{"compound": "L12 FePt3", "method": "PBE", "remark": "not the ground state", "E_f [eV atom⁻¹]": -0.20, "measured": "formation enthalpy = -82.78 kJ/mol, or -0.2145 eV/atom (high-temperature direct synthesis calorimetry)"}
{"compound": "TiVCo2", "space_group": "Pmm2", "method": "SevenNet-0 (machine-learned potential)", "E_f [eV atom⁻¹]": -0.29}